- zinc blende SnC: PBE0 computed smallest direct gap 2.299 eV
- YScTa2O8 [P2], +0.8% (001) biaxial strain: GLLB-SC computed smallest direct gap 6.939 eV
- ZnSnO3 [R3c], -2.4% biaxial strain in the (0001) plane: rev-vdW-DF2 computed smallest direct gap 1.035 eV [experiment: unstrained ZnSnO3 (R3c): band gap = 3.4 eV]
- NaLiB2F8 [Amm2], -0.5% (010) biaxial strain: DFT (PBEsol) computed smallest direct gap 8.398 eV
- LiC [Immm], under uniaxial strain of +1.5% in the [001] direction: DFT (PBEsol) computed smallest direct gap 3.495 eV
- SiCO4 [P2], -1.2% biaxial strain in the (010) plane: HSE06@PBE computed smallest direct gap 8.768 eV
- ScGe2SbTe5 [P3m1], +3% biaxial strain in the (0001) plane: HSE06 hybrid DFT computed smallest direct gap 0.610 eV
- Hf2TiS3Se3, nanosheet, +1% equibiaxial in-plane strain: HSE06 hybrid DFT computed smallest direct gap 1.625 eV
- ordered Hf0.25Zr0.75O2 [P-4m2]: HSE06@PBE computed smallest direct gap 6.186 eV
- Ge4S2SeTe [Pm], +2% biaxial strain in the (001) plane: r2SCAN meta-GGA computed smallest direct gap 0.995 eV
- Pb2ZrTiO6 [Pmm2]: DFT-LDA computed smallest direct gap 2.347 eV
- ordered Ga0.25Al0.75N [P-43m], +0.8% (001) biaxial strain: HSE06@PBE computed smallest direct gap 4.576 eV [experiment: Ga0.25Al0.75N (alloy, P63mc): band gap = 5.2 eV (film, doped, 295 K, photoluminescence)]
- NaAg2SbTe4 [I-42m]: DFT (PBE) computed smallest direct gap 0.233 eV
- ordered Mg0.5Zn0.5O [Pmc2_1], under uniaxial strain of +2% in the [100] direction: r2SCAN meta-GGA computed smallest direct gap 2.654 eV [experiment: Mg0.5Zn0.5O (alloy, P63mc): band gap = 4.5 eV (film)]
- ZrGe3O8 [C222], +1% (001) biaxial strain: HSE06@PBE computed smallest direct gap 3.851 eV
- LiNbO3 [P4mm]: HSE06@PBE (remark: doubtful: the cells may differ in a second way, such as a distortion that only some of them made, so their differences needn't come from the stated change) computed smallest direct gap 4.608 eV [experiment: LiNbO3 (R3c): smallest direct gap = 4.0 eV (single crystal, 298 K, direct transition)]
- YTaO4 [P-4m2], at a pressure of 6 GPa: HSEsol computed smallest direct gap 4.315 eV [experiment: YTaO4 (C2/c) at ambient pressure: optical gap = 5.0 eV (single crystal, absorption edge from Tauc plots of polarized transmittance)]
- Ca4PSbO [I4mm], +0.8% biaxial strain in the (001) plane: HSE06@PBE computed smallest direct gap 2.215 eV
- Cu3TaTe3Se [R3m], +2.4% biaxial strain in the (10-10) plane: r²SCAN0 computed smallest direct gap 3.205 eV
- Ag2AsO3F [C2/c], under uniaxial strain of -4.5% in the [100] direction: DFT (PBEsol) (remark: doubtful: the gap is so narrow that the bands may be crossed or inverted) computed smallest direct gap 0.072 eV
- Sr2HfZrO6 [P4/mmm]: HSE06@PBE computed smallest direct gap 5.377 eV
- cubic perovskite KZnF3, under uniaxial strain of -0.8% in the [001] direction: GW (G0W0@PBE) computed smallest direct gap 8.467 eV
- ordered Mg0.5Zn0.5Se [P3m1]: DFT (PBEsol) computed smallest direct gap 1.567 eV
- rutile ZnF2: GW (G0W0@PBE) computed smallest direct gap 6.977 eV [experiment: band gap = 7.0 eV]
- SnF4 [P2/c]: PBE+D3(BJ) computed smallest direct gap 3.450 eV
- Rb2AgTaS4 [Fddd], in the Cs2AgTaS4 lattice: DFT (PBEsol) computed smallest direct gap 2.514 eV
- Si2N2O [Cmc21], -2% biaxial strain in the (001) plane: HSE06@PBE computed smallest direct gap 7.002 eV
- ZrSn3S8 [R-3m], +1.5% (0001) biaxial strain: DFT (PBEsol) computed smallest direct gap 0.645 eV
- WMoSeTe3 [P3m1]: vdW-DF-cx computed smallest direct gap 0.670 eV
- Na3H6TaO7 [R3], +1.6% (0001) biaxial strain: HSE06 hybrid DFT computed smallest direct gap 6.147 eV
- CdHgZnTe3 [Imm2]: GW (G0W0@PBEsol) computed smallest direct gap 0.851 eV
- WMoSe4, sheet: GFN1-xTB (tight binding) computed smallest direct gap 1.642 eV